Simulation summary

GGA-PBEsol predicts that Ni$_7$PtGe$_7$Si (space group Cm, monoclinic) (-0.8% (001) biaxial strain) has a volume of 13.3 Å³/atom.

SevenNet-0 (machine-learned potential) predicts that InSc$_2$N$_3$ (space group C2/m, monoclinic) has an energy relative to the Immm order of -2.834 meV/atom.

GGA-PBE gives SnHgBa$_4$S$_6$ (space group P-3m1, trigonal) (in the unit cell of Pb$_4$HgSnS$_6$) a calculated smallest direct gap of 1.486 eV.

GGA-PBE predicts that TiMo$_5$N$_6$ (space group P-3m1, trigonal) has a formation energy of -0.39 eV/atom.

GGA-PBEsol predicts that Zn$_3$CdO$_4$ (space group P3m1, trigonal) has a density of 6.018 g/cm³, a mean distance to the nearest neighbour of 2.002 Å, a lattice constant a of 3.300 Å, a lattice constant c of 21.80 Å and a mean distance from the Cd site to its 4 nearest neighbours of 2.160 Å.

GGA-PBEsol gives cubic perovskite TaKO$_3$ (initially P4/mbm) a volume of 12.7 Å³/atom. Experimentally, TaKO3 (Pm-3m) has a volume of 12.69 Å³/atom (298 K, diffraction).

vdW-DF gives TaFePb$_2$O$_6$ (space group Fm-3m, cubic) (in the ferromagnetic phase) a calculated band gap of 0.27 eV.

WC predicts that GeSb$_2$Se$_2$Te$_2$ (space group Imm2, orthorhombic) has a calculated band gap of 0.00 eV.

optB88-vdW predicts that ReWS$_2$Se$_2$ (space group P-6m2, hexagonal) has a density of states within about 0.2 eV of the Fermi level of 0.472 states/eV per atom.

GGA-PBE gives GaIn$_3$P$_4$ (space group P-43m, cubic) a bulk modulus of 63 GPa.

GGA-PBEsol predicts that SnPtLu (space group P-62m, hexagonal) (+3% (0001) biaxial strain) has a calculated band gap of 0.00 eV.

PW91+SOC gives cubic TiPbO$_3$ (space group Pm-3m, cubic) a calculated band gap of 1.52 eV.

GGA-PBE gives super-Cmcm InSb (+1.6% uniaxial deformation along [001]) a density of states within about 0.4 eV of the Fermi level of 0.371 states/eV per atom.

GGA-PBE predicts that PtRuGeSi (space group P4mm, tetragonal) has a volume of 14.6 Å³/atom.

LDA predicts that AgNaSe (space group P4/nmm, tetragonal) has a bulk modulus of 47 GPa.

WC predicts that SnGeO$_4$ (space group Cmmm, orthorhombic) has a calculated band gap of 0.55 eV.

GGA-PBE gives A15 Mo3Os (space group Pm-3n) (+2.4% biaxial strain in the (001) plane) a volume of 16.0 Å³/atom. Experiment gives unstrained Mo3Os (Pm-3n) a volume of 15.34 Å³/atom (diffraction).

r²SCAN predicts that Nb$_3$TaN$_4$ (space group Pm, monoclinic) (uniaxial strain ∥ [010]: +1%, transverse dimensions constant) has a density of states within about 0.2 eV of the Fermi level of 0.273 states/eV per atom.

PET-OMAD-S (machine-learned potential) predicts that SnGe$_{10}$Si (space group Pm, monoclinic) has a volume of 23.4 Å³/atom.

SevenNet-0 (machine-learned potential) gives Ti4Cr2CN (space group P-3m1) a volume of 12.5 Å³/atom.

GGA-PBEsol predicts that cubic ReO$_3$ (space group Pm-3m, cubic) (+2% uniaxial deformation along [001]) has a volume of 13.6 Å³/atom. In experiments on unstrained ReO3 (Pm-3m), the volume is 13.02 Å³/atom (diffraction).

GGA-PBE predicts that YAl2GaN4 (space group Cmmm) (remark: doubtful) has a mean electron effective mass of 0.21 m_e.

GGA-PBEsol gives FeO (space group P4$_2$/mmc, tetragonal) (remark: not the ground state) a volume of 9.7 Å³/atom. Experimentally, FeO (R-3m) has a volume of 10.05 Å³/atom (10 K, diffraction).

GGA-PBEsol predicts that a sheet of NbMoS3Se (-1% biaxial strain in its plane) has a density of states within about 0.2 eV of the Fermi level of 0.621 states/eV per atom, an energy relative to the unstrained cell of 3.144 meV/atom and a mean in-plane stress, positive in tension of -1.498 N/m.

rigid-ion Morse (force field) predicts that m-ZrO$_2$ (-2.25% (010) biaxial strain) has a volume of 11.4 Å³/atom. Measurements on unstrained ZrO2 (P21/c) find a volume of 11.70 Å³/atom (diffraction).

r²SCAN gives Ti$_3$HfO$_8$ (space group C2/m, monoclinic) (-1.5% uniaxial deformation along [001]) a hole mass (harmonic mean over directions) of 2.513 m_e, an energy relative to the unstrained cell of 1.174 meV/atom and a uniaxial stress, positive in tension of -2.277 GPa.

MACE-MPA-0 (machine-learned potential) gives VNbHf$_2$O$_8$ (space group Cmm2, orthorhombic) a lowest optical phonon at the zone centre (negative if imaginary) of 69.65 cm⁻¹.

LDA predicts that zinc-blende InAs (space group F-43m, cubic) (-0.75% uniaxial deformation along [111]) has a volume of 27.3 Å³/atom. Measurements on unstrained InAs (F-43m) find a volume of 27.79 Å³/atom (diffraction).

LDA gives LaNiO3 (space group Pm-3m) (at 3 GPa) (remark: doubtful) a density of states within about 0.2 eV of the Fermi level of 0.288 states/eV per atom.

GW (G0W0@PBE) predicts that cubic Rb$_2$Se (+0.8% (110) biaxial strain) has a calculated band gap of 3.22 eV.

r²SCAN gives BiSbTe$_3$ (space group R3m, rhombohedral) (remark: doubtful) a density of states within about 0.2 eV of the Fermi level of 0.084 states/eV per atom.

GGA-PBEsol predicts that Co$_2$Fe$_5$ (space group Fmmm, orthorhombic) has a volume of 10.9 Å³/atom.